crystal  symmetry  system  experiment  method  remark  result
C₃HfV₄  P6₃/mmc, No. 194  uniaxial strain ∥ [0001]: +2%  -  GFN1-xTB (tight binding)  doubtful: it relaxed to a cell whose proportions differ from the given one's by over 8%  volume 11 Å³ per atom
ordered PbZr₀.₅Hf₀.₅O₃  P4/mmm, No. 123  pressurized to 6 GPa  -  PET-OMAD-S (machine-learned potential)  -  volume 14 Å³ per atom
cubic Heusler GeMn₃  -  -  GeMn3 (P63/mmc): ordered moment = 2.5 μB (for Mn, roughly, at 100 K, by neutron diffraction, on a powder)  AM05  doubtful  density of states within about 0.2 eV of the Fermi level 0.786 states/eV per atom; mean Fermi velocity 1.826 10⁵ m/s; spin polarisation near the Fermi level 86.44 %; largest spin moment on one atom 2.558 μB; energy relative to the P63/mmc structure -78.04 meV/atom
GeSiN2O  Cm  +3% uniaxial strain along [010], other dimensions held  -  GGA-PBE  -  electron effective mass 0.44 electron masses
AgGaS2  I-42d  on the lattice of AgGaSe2  unstrained AgGaS2 (I-42d): band gap = 2.62 eV (298 K)  HSE06@PBE  -  calculated band gap 1.7 eV
ordered In₀.₅Al₀.₅As₀.₅Sb₀.₅  P3m1, No. 156  ε_biax = -0.75% in the (10-10) plane  -  GGA-PBEsol  -  lattice constant c 7.030 Å; density 4.962 g/cm³; mean distance to the nearest neighbour 2.549 Å; shortest distance from Sb to its first shell of neighbours 2.645 Å; longest distance from Sb to its first shell of neighbours 2.805 Å; strain normal to the (10-10) plane 0.563 %
Al2PAs  R3m  -1.5% uniaxial strain along [1-100], other dimensions held  -  HSE06@PBE  -  calculated band gap 1.9 eV
AsCdClSi  P3m1, No. 156  -  -  rev-vdW-DF2  -  volume 26 Å³ per atom
BaHgO₂  R-3m, No. 166  -  -  HSE06@PBE  -  calculated smallest direct gap 4.067 eV
AlB2-type vanadium diboride  P6/mmm, No. 191  uniaxial strain ∥ [1-100]: -0.8%  -  PET-OMat-S (machine-learned potential)  without LO-TO splitting  highest zone-center phonon 933 cm⁻¹
CoRuSi₆V  I4mm, No. 107  -  -  GGA-PBE  -  density of states within about 0.2 eV of the Fermi level 0.409 states/eV per atom
GaP (gallium(III) phosphide)  R-3m, No. 166  -  GaP (zincblende, F-43m): bulk modulus = 88.7 GPa  PET-OMat-S (machine-learned potential)  -  bulk modulus 67 GPa
ordered In₀.₇₅Al₀.₂₅P₀.₅As₀.₅  Pmm2, No. 25  -  -  GGA-PBE  -  volume 26 Å³ per atom
In₂O₃ (indium(III) oxide)  R-3, No. 148  sheared by +3.6% between the [0001] and [11-20] axes  -  r²SCAN  -  energy relative to the unstrained cell 2.774 meV/atom; shear stress 1.827 GPa
D03 TaW₃  -  -  -  DFT-LDA  -  volume 16 Å³ per atom
AuF₄In  Cmmm, No. 65  -  -  PET-MAD-S 1.6+D3(BJ) (machine-learned potential)  -  lowest optical phonon at the zone centre (negative if imaginary) -63.38 cm⁻¹